a photodiode's simulation (drift-diffusion, with HSE06's gap and AMSET on r2SCAN's bands) predicts that NaAlP2S6 (Fdd2) has a photodiode cut-off frequency of 3.78 GHz, an efficiency-bandwidth product of 3.78 GHz, a saturation current density J_sat of 271.3 A/cm² and a quantum efficiency at a wavelength of 213 nm of 100 %.
r2SCAN gives α-V2Zn2O7 a cell volume per atom of 13.2 Å³/atom. As measured, V2Zn2O7 (C2/m) has a volume of 12.71 Å³/atom (diffraction).
r2SCAN+U predicts that SnSr4N4 (P-1) has a shear modulus G of 34 GPa and a tensile modulus of 88 GPa.
G0W0 from r2SCAN, with spin-orbit coupling where it matters, averaged at 300 K, over all directions predicts that kesterite SnZnAg2Te4 has a mean G₀W₀ electron effective mass of 0.0907 m0.
r2SCAN gives FeTb3B7 (Cmcm) (remark: 4f moments left out) a magnetic moment of 0.05 μB/atom.
r2SCAN gives CsCl-type AuY a shear modulus G of 35 GPa and a tensile modulus of 93 GPa.
Meep, on r2SCAN gives ThNd3N4 (Cmmm) a wire-grid polarizer extinction ratio at 365 nm of 10.4 dB and a pass-axis transmittance of the wire grid at 365 nm of 74 %.
DD-RSH-CAM with spin-orbit coupling predicts that AlGeSe3 (P-31m) has a theoretical band gap E_g of 2.30 eV.